Computed values

[r²SCAN] 2H-AlP, -2.4% biaxial strain in the (11-20) plane: lattice constant a = 3.809 Å, lattice constant c = 6.196 Å, density = 2.422 g/cm³, mean distance to the nearest neighbour = 2.336 Å, shortest distance from P to its first shell of neighbours = 2.336 Å, longest distance from P to its first shell of neighbours = 2.354 Å [measured: unstrained AlP (cubic, F-43m): density = 2.4 g/cm³ (300 K)]
[r²SCAN] monoclinic tungsten molybdenum silicide WMo3Si8 [C2/m]: volume = 13.4 Å³/atom
[SevenNet-0 (machine-learned potential)] monoclinic HNaO: shear modulus (Hill average) = 12.01 GPa, Young's modulus (Hill average) = 30.30 GPa, Poisson's ratio (Hill average) = 0.261, longitudinal speed of sound in a polycrystal = 4.349 km/s, transverse speed of sound in a polycrystal = 2.473 km/s, elastic Debye temperature = 365.1 K
[r²SCAN] monoclinic tantalum zirconium titanium nitride TaZrTi2N4 [C2/m]: density = 8.440 g/cm³, mean distance to the nearest neighbour = 2.131 Å, lattice constant a = 10.24 Å, lattice constant b = 3.083 Å, lattice constant c = 5.367 Å, β of the conventional cell = 100.1 °
[GGA-PBEsol] GaAl3N4 [P3m1] (remark: without LO-TO splitting): highest zone-center phonon = 806 cm-1
[GGA-PBEsol] monoclinic GeO6PbW [P2] (remark: doubtful): hole mass (harmonic mean over directions) = 2.905 m_e
[SevenNet-l3i5 (machine-learned potential)] monoclinic GeNi8Si7 [Pm]: volume = 12.3 Å³/atom
[PW91] trigonal intermetallic PtCo2Ni [P3m1], -2.4% uniaxial strain along [1-100], other dimensions held: density of states within about 0.2 eV of the Fermi level = 0.876 states/eV per atom, mean Fermi velocity = 3.600 10⁵ m/s, spin polarisation near the Fermi level = -61.91 %, largest spin moment on one atom = 1.779 μB, energy relative to the unstrained cell = 9.843 meV/atom, uniaxial stress, positive in tension = -10.77 GPa
[DFT-LDA] wurtzite SiGe [P63mc]: bulk modulus = 86 GPa
[r²SCAN] monoclinic Ge9Si2Sn [Cm], +3% uniaxial strain along [010]: lattice constant a = 14.92 Å, lattice constant b = 4.137 Å, lattice constant c = 9.577 Å, density = 4.850 g/cm³, mean distance to the nearest neighbour = 2.450 Å, shortest distance from Sn to its first shell of neighbours = 2.593 Å
[GGA-PBEsol] rhombohedral potassium bismuth oxide KBiO2 [R-3m], at 10 GPa: volume = 15.8 Å³/atom [measured: KBiO2 (C2/c) at ambient pressure: volume = 18.92 Å³/atom (diffraction)]
[PET-OMat-S (machine-learned potential)] rhombohedral nickel zinc selenide NiZnSe2 [R-3m], -2.4% biaxial strain in the (0001) plane, other dimensions held: energy relative to the unstrained cell = 11.45 meV/atom, mean in-plane stress, positive in tension = -4.573 GPa